DFT results

We ran r²SCAN+U on calcite-type VBO3 and found that its net magnetization is 0.52 T. When it is measured, the net moment is 0.362 μB/atom (from static magnetisation).
We ran r2SCAN meta-GGA on Ca6In2O in No. 225 and found that its net magnetization is 0.083 T and its spin polarization ratio at the Fermi level is -53 %.
We ran r²SCAN+U on ilmenite-type NiMnO3 and found that its net magnetization is 0.25 T. Experimentally, it has a saturation magnetisation of 0.126 T (ilmenite, 298 K).
When Cu3Au-type Ni3Pt is calculated with r2SCAN meta-GGA, the net magnetization is 0.70 T and the spin polarization ratio at the Fermi level is -76 %. When it is measured, the saturation moment per atom is 0.415 μB (Cu3Au type, 0 K, ordered state).
When rutile-type CrO2 is calculated with r2SCAN meta-GGA, the net magnetization is 0.83 T and the spin polarization ratio at the Fermi level is 100 %. In the lab, CrO2 (P42/mnm) shows a saturation magnetisation of 0.65 T (293 K).
We ran r2SCAN meta-GGA on Nb2Co7 in No. 69 and found that its net magnetization is 1.03 T and its spin polarization ratio at the Fermi level is -44 %.
We ran r2SCAN meta-GGA on Heusler Co2MnGa in Fm-3m and found that its net magnetization is 1.12 T and its spin polarization ratio at the Fermi level is 20 %. As measured, Co2MnGa (Fm-3m) has a saturation moment per atom of 1.02 μB.